Simulation summary

Task: estimate the r²SCAN+rVV10 result for Be2PoTe (I-42d).
Answer: volume 23.6 Å³/atom

Q: What does r2SCAN give for Tl2Sb2O(AsO4)2 (P21/c)?
A: The density is 5.42 g/cm³, the energy above competing phases is 62 meV/atom and the cohesive energy is 4.00 eV/atom.

Task: estimate the r2SCAN result for La3Cu3BiSb3 (C2).
Answer: net moment 0.00 μB/atom

Task: estimate the r2SCAN result for CaScTe2 (R-3m).
Answer: energy of formation -1.57 eV/atom

Q: What does r2SCAN give for Pd2H3(21-31) (R-3c)?
A: The surface energy is 0.49 J/m2.

Q: What does r2SCAN give for NiCu2Zn (I4/mmm)?
A: The bulk modulus is 165 GPa.

Q: What does r²SCAN+rVV10 give for ScSiTe3 (R-3)?
A: The volume is 30.5 Å³/atom.

Task: estimate the r²SCAN+rVV10 result for CdIn3AsSe4 (C222_1).
Answer: shear modulus 18 GPa and Young's modulus 47 GPa

Task: estimate the r²SCAN+rVV10 result for LiSc3S4 (R-3m).
Answer: net moment 0.00 μB/atom

Q: What does r²SCAN+rVV10 give for Tl5SrTiTaSe8 (P2)?
A: The bulk modulus is 28 GPa.

Q: What does r²SCAN+U, with HSE06's ε∞ give for Na14Cu7Ti5Sn2O28 (P2/m)?
A: The highest vibration at Γ, with the longitudinal shift is 674 cm⁻¹ and the static birefringence is 3.16.

Task: estimate the vdW-DF3-opt2 result for Sn3As2 (R-3m).
Answer: net moment 0.00 μB/atom

Task: estimate the r2SCAN result for Sr2TiTaO6 (I4/m).
Answer: density 6.63 g/cm³, energy above competing phases -1 meV/atom, cohesive energy 6.67 eV/atom and states at Fermi level 0.23 per eV per atom

Q: What does r²SCANh give for Pb2ZrTiO6 (R3m)?
A: The calculated band gap is 3.75 eV.

Task: estimate the r²SCAN+rVV10 result for Ba2PdTiO5 (P4/mmm).
Answer: shear modulus 85 GPa and Young's modulus 215 GPa

Task: estimate the PBEsol, with the gap widened to HSE06's result for ZnAl2SnAs4 (I-42m) (carriers: electrons).
Answer: electronic permittivity with the gap widened to HSE06's 10.1 and static permittivity with the gap widened to HSE06's 12.1

Task: estimate the HSE06 result for AlGe2P (Pmm2).
Answer: calculated least direct gap 0.80 eV

Task: estimate the r2SCAN result for Ru2OsGa3Al3 (P4/nmm).
Answer: volume 13.9 Å³/atom

Task: estimate the r2SCAN result for KNa3(N3)4 (P422).
Answer: net moment 0.00 μB/atom

Q: What does r²SCAN+rVV10 give for LiAgGaAlO4 (Pc)?
A: The shear modulus is 35 GPa and the Young's modulus is 94 GPa.

Q: What does r²SCANh give for GaAl3O6 (R-3)?
A: The calculated least direct gap is 6.94 eV, the density is 4.70 g/cm³ and the energy above competing phases is 14 meV/atom.
In the lab, GaAl3O6 (alloy, R-3c) shows a band gap of 7.88 eV (film, XPS energy-loss onset).

Task: estimate the Boltzmann transport at a constant relaxation time (r²SCAN's bands fitted to HSE06's, without spin-orbit coupling) result for La3Au3Bi4 (I-43d) (temperature: 900, bands: hse06, doping: 20).
Answer: Seebeck coefficient with 10²⁰ holes per cm³ at 900 K from the bands alone 372 μV/K, conductivity mass with 10²⁰ holes per cm³ at 900 K 1.48 mₑ, complexity factor with 10²⁰ holes per cm³ at 900 K 2.7, peak power factor with holes at 900 K for 10 fs 55.2 μW/(cm K²), peak power factor with holes at 900 K for 10 fs along the best axis 55.2 μW/(cm K²) and ratio of the best axis's peak power factor with holes at 900 K to the worst axis's at that doping 1.0

Task: estimate the r²SCAN, for the best-conducting or the mean polarisation result for LaScTe2 (R-3m) (remark: above a zero of ε1 at 1.96 eV that is too damped to count).
Answer: energy of the lowest plasmon for the best-conducting or the mean polarisation 14.86 eV

Task: estimate the HSE06 result for Ca3Mg6SnGeSi3 (P6_3).
Answer: calculated least direct gap 0.51 eV